{"formula": "Bi₂AgS₃Cl", "sg": "P2₁/m", "xc": "HSE06", "theoretical band gap [eV]": 1.44}
{"formula": "In₂Cd₃Se₆", "sg": "P3m1", "xc": "HSE06", "theoretical band gap [eV]": 0.00}
{"formula": "Sn₃NaTe₄", "sg": "Cmmm", "xc": "r2SCAN+rVV10", "theoretical band gap [eV]": 0.00}
{"formula": "Hf3NbB4", "sg": "Amm2", "xc": "r2SCAN", "theoretical band gap [eV]": 0.00}
{"formula": "YPS", "sg": "Pnma", "xc": "HSE06", "theoretical band gap [eV]": 0.86}
{"formula": "Zn₂CaF₆", "sg": "Pbcn", "xc": "HSE06", "theoretical band gap [eV]": 6.95}
{"formula": "Pb3Zn3V2TeO14", "sg": "P321", "xc": "r2SCAN", "theoretical band gap [eV]": 3.49, "measured": "band gap = 3.68 eV (trigonal)"}
{"formula": "Al₂Mg₃N₄", "sg": "C2/c", "xc": "r2SCANh", "theoretical band gap [eV]": 4.21}
{"formula": "Zn₉Pd₂Th", "sg": "I4₁/amd", "xc": "r2SCAN", "theoretical band gap [eV]": 0.00}
{"formula": "YLaO₂", "sg": "R-3m", "xc": "r2SCAN", "theoretical band gap [eV]": 0.00}
{"formula": "PbTl₄Se₃", "sg": "I4/mcm", "xc": "r2SCAN+rVV10", "remark": "without spin-orbit coupling", "theoretical band gap [eV]": 0.06, "measured": "PbTl4Se3 (tetragonal, P4/ncc): band gap = 0.34 eV (single crystal, ellipsometry / UV-vis diffuse reflectance)"}
{"formula": "ZnTi6N4", "sg": "Cmcm", "xc": "HSE06", "theoretical band gap [eV]": 0.00}